Computed values

L10 NiFe (P4/mmm) by rVV10 => DOS within ~0.2 eV of EF 0.647 states/eV per atom, average vF 4.456 10⁵ m/s, spin polarization near the Fermi level -22.55 %, largest local magnetic moment (spin contribution) 2.476 μ_B [measured: NiFe (alloy, Fm-3m): ordered moment 2.6 μB (for Fe, neutron diffuse scattering)]
1T-HfSe2 (P-3m1), sheet, 3 layers by PBE+D3(BJ) => cleaving energy 0.46 J/m^2
HgZn2Se3 (Imm2) by PET-OMAD-S (machine-learned potential) => mean atomic volume 24.3 Å^3/atom
LaIrGe3 (I4mm), (100) face, 8.8 Å thick by PET-OMAD-S (machine-learned potential) => surface formation energy 0.97 J/m^2